1. AlMoWTi(110) surface (space group F$\bar{4}$3m, No. 216), 8.8 Å film: rev-vdW-DF2 (remark: doubtful: it includes the strain energy of another functional's geometry) surface energy γ 2.3 J/m2
2. Sn$_{3}$Y$_{2}$Sb (space group I4$_{1}$/amd, No. 141), neutral yttrium-on-tin antisite defect (Y$_{\mathrm{Sn}}$) (12-fold site), 24-atom cell: LAK DOS within ~0.4 eV of E$_{F}$ 0.427 states/eV per atom
3. Co$_{2}$Mn(001) surface (space group Cmcm, No. 63), 5.8 Å film: PBEsol (remark: doubtful) surface energy γ 3.1 J/m2
4. Ta$_{2}$Se$_{5}$ (space group Pmmn, No. 59): vdW-DF3-opt2 calculated VBM–CBM gap 0.8 eV
5. RuSr$_{3}$C$_{4}$(010) surface (space group C2/m, No. 12), 9.4 Å film: r²SCAN+SOC (remark: doubtful: it includes the strain energy of another functional's geometry) surface energy γ 1.2 J/m2
6. Na2ThF6 (space group P-31m), neutral Na vacancy, 27-atom cell, from the pure elements: PBEsol formation energy E$_{f}$ 6.9 eV
7. Ni$_{3}$PtCo (space group R3m, No. 160): PBEsol (remark: without LO-TO splitting) highest Γ-point phonon frequency 295 cm-1
8. AlPd$_{4}$YMg$_{2}$(11$\bar{2}$0) surface (space group R$\bar{3}$m, No. 166), 11.3 Å film: PBEsol electron work function 4.0 eV
9. Cr$_{3}$KS$_{5}$ (space group C2/m, No. 12), chromium-site cadmium (Cd$_{\mathrm{Cr}}$) (site 1 of 4), 1 in 12: PBEsol+U (remark: not the ground state; doubtful: the moment doesn't fit the electron count, so bands are partly filled on this k-mesh) total magnetic moment per cell 32.52 Bohr magnetons, maximum atom-resolved spin moment 3.307 Bohr magnetons
10. Mo$_{2}$WGe$_{4}$Si$_{2}$(100) surface (space group Fmm2, No. 42), 9.2 Å film: r²SCAN electron work function 4.3 eV
11. Ag$_{2}$RhMg$_{3}$(10$\bar{1}$0) surface (space group P$\bar{3}$m1, No. 164), 11.8 Å film: PBEsol electron work function 3.8 eV
12. Nb$_{4}$GeSe$_{8}$(001) surface (space group F$\bar{4}$3m, No. 216), 5.2 Å film: PBEsol surface energy γ 0.4 J/m2
13. Ag$_{4}$PdMg$_{5}$, (101)-oriented film, about 13 Å thick ({510} on the underlying cubic axes), with Cu for the outermost Ag: r²SCAN electron work function 3.7 eV
14. magnesium cyanamide(11$\bar{2}$0) surface (space group P6$_{3}$/mmc, No. 194), 4.9 Å film: PBEsol VBM depth below vacuum 4.9 eV
15. WMg$_{3}$N$_{3}$(001) surface (space group Cmcm, No. 63), 11.1 Å film: vdW-DF3-opt2 (remark: doubtful: it includes the strain energy of another functional's geometry) surface energy γ 1.2 J/m2
16. yttrium orthoaluminate (space group Pnma, No. 62), oxygen-site phosphorus (P$_{\mathrm{O}}$) (4-fold site), 8.33% P: PBEsol+SOC calculated largest energy gap near the Fermi level 3.147 eV, calculated occupied-unoccupied gap 0.000 eV
17. GaBiO$_{3}$ (space group Pnma, No. 62), neutral gallium monovacancy (V$_{\mathrm{Ga}}$), 40-atom cell: HSE06 calculated largest energy gap near the Fermi level 2.480 eV, calculated occupied-unoccupied gap 0.000 eV
18. Mn$_{2}$BaGe$_{2}$(101) surface (space group I4/mmm, No. 139), 11.5 Å film: HSE06 DOS within ~0.2 eV of E$_{F}$ 0.302 states/eV per atom, spin polarization near E$_{F}$ 50.58 %, maximum atom-resolved spin moment 3.966 Bohr magnetons
19. NbTiSi (space group P31m, No. 157), titanium-site tungsten (W$_{\mathrm{Ti}}$), 1 in 9: PBEsol substitution energy E$_{sub}$ 1.2 eV
20. Ga$_{5}$InNP$_{4}$As (space group R3, No. 146): HSE06 calculated VBM–CBM gap 1.0 eV
21. PdK$_{3}$H$_{5}$ (space group P4/mbm, No. 127): r²SCAN length of lattice vector a 7.345 angstrom, cell length c 5.787 angstrom [experiment: a = 7.432, c = 5.811 Å (diffraction)]
22. Ga$_{7}$InSe$_{4}$S$_{4}$ (space group Pm, No. 6), selenium-site bismuth (Bi$_{\mathrm{Se}}$) (site 3 of 4), 1 in 8: PBEsol+D3(BJ) (remark: doubtful: it includes the strain energy of another functional's geometry) substitution energy E$_{sub}$ 2.2 eV
23. HfSn$_{2}$SiO$_{6}$ (space group R3, No. 146), neutral hafnium-on-silicon antisite defect (Hf$_{\mathrm{Si}}$), 40-atom cell: DD-r²SCANH calculated largest energy gap near the Fermi level 3.554 eV, calculated occupied-unoccupied gap 3.554 eV
24. VYGe(100) surface (space group P4/nmm, No. 129), 7.7 Å film: PBEsol total magnetic moment per atom 0.0 μB/atom
25. Ca$_{2}$SrO$_{3}$ (space group P$\bar{3}$m1, No. 164): MACE-MPA-0 (machine-learned potential) V/N 15 A^3/atom
26. AlCo$_{3}$Ti$_{2}$ (space group P4/mmm, No. 123): PBEsol+DMFT long-time d-shell moment in the paramagnet (maximum over sites) 0.566 Bohr magnetons, maximum instantaneous local moment of a d shell 1.605 Bohr magnetons
27. magnesium silicide(100) surface (space group P4/nmm, No. 129), 4.1 Å film: r²SCAN+rVV10 DOS within ~0.2 eV of E$_{F}$ 0.097 states/eV per atom
28. Ga$_{3}$Mn$_{2}$Ti, (100)-oriented film, about 8 Å thick ({110} on the underlying tetragonal axes), with Sn for the outermost Ga: SOGGA DOS within ~0.2 eV of E$_{F}$ 0.569 states/eV per atom, spin polarization near E$_{F}$ 4.85 %, maximum atom-resolved spin moment 2.791 Bohr magnetons
29. Pt2Si (space group I4/mmm), Zn substituting for Pt, 1 in 16: r²SCAN length of lattice vector a 3.933 angstrom, cell length c 6.005 angstrom, average of the 10 shortest interatomic distances from the doping site 2.696 angstrom, relative variation of the volume per atom 0.241 %
30. YPt3As (space group I4mm), (100) surface, 4.0 Å film: r²SCAN electron work function 3.9 eV
31. Ag$_{2}$Y$_{3}$La (space group P4/mmm, No. 123): HSE06 calculated VBM–CBM gap 0.0 eV
32. Ag2HfCl6, sheet: PBEsol VBM depth below vacuum 6.7 eV